Simulation summary

| formula | space group | system | measured | method | remark | result |
|---|---|---|---|---|---|---|
| CaIrO3-type alumina | - | 6 GPa | Al2O3 (phase not stated) at ambient pressure: band gap 8.85 eV (perpendicular orientation) | GLLB-SC | - | computed energy band gap 8.25 eV |
| Sr₃SnSe | #221 | - | - | optB88-vdW | - | B_0 34 GPa |
| Sc₃CoCu₂Al₃ | #189 | - | - | TPSS | doubtful: it includes the strain energy of another functional's geometry | ΔE_f -0.44 eV per atom |
| trirutile Ta₂VO₆ | - | (100) biaxial strain, ε_∥ = +2%, ε_⊥ = 0 | - | mBEEF | not the ground state | net spin moment 0.33 μB/atom |
| Pb₂CdBr₆ | #162 | under uniaxial strain of -1.5% in the [112̄0] direction | - | HSE | - | computed energy band gap 3.64 eV |
| NbW₅Mo | #42 | +2.25% equibiaxial strain in (001) | - | MS-B86bl | - | density of states N(E) averaged over approximately E_F ± 0.2 eV 0.433 states/eV per atom |
| SiGeSb2Se6 | R-3 | R-3 order with 0% unlike pairs | - | rev-vdW-DF2 | - | ΔE_f -0.29 eV per atom |
| L10 NiPt | P4/mmm | +1.2% biaxial strain in the (100) plane | unstrained NiPt (disordered, Fm-3m): saturation moment per atom 0.25 μB (disordered, vibrating sample magnetometer) | r²SCAN-L | - | net spin moment 0.55 μB/atom |
| C₈H₉NO | #2 | - | - | HISS | - | computed energy band gap 4.96 eV |
| La₂NiPdZn | #44 | - | - | r²SCAN | - | computed energy band gap 0.00 eV |
| CsCl-type cobalt monosilicide | - | under uniaxial strain of -0.8% in the [001] direction | - | GGA-PBEsol | - | density of states N(E) averaged over approximately E_F ± 0.2 eV 0.884 states/eV per atom; avg. Fermi velocity v_F 2.479 10⁵ m/s; spin polarization ratio near the Fermi energy -52.78 %; largest local spin magnetic moment μ_spin 0.471 Bohr magnetons; strain energy -0.360 meV per atom; longitudinal stress in uniaxial tension (+) or compression (−) 0.474 GPa |
| indium monotelluride (InTe) | #225 | - | volume 29.22 Å³/atom (diffraction) | rSCAN | - | volume 30.2 Å3/atom |
| CsPdO6I | P312 | - | - | r²SCAN | - | B_0 56 GPa |
| TiCu₂Al | #194 | -1.5% equibiaxial strain in (0001) | unstrained TiCu2Al (Fm-3m): volume 13.66 Å³/atom (diffraction) | GGA-PBEsol | - | volume 13.4 Å3/atom |
| LaAg2Sn2 | I4/mmm | - | - | HSE | doubtful: it includes the strain energy of another functional's geometry | ΔE_f -0.51 eV per atom |
| SrCu2O3 | Pmmn | -0.8% biaxial strain in the (010) plane | - | GGA-PBEsol | - | density of states N(E) averaged over approximately E_F ± 0.4 eV 0.304 states/eV per atom; strain energy 1.064 meV per atom; mean in-plane stress (negative in compression) -1.379 GPa |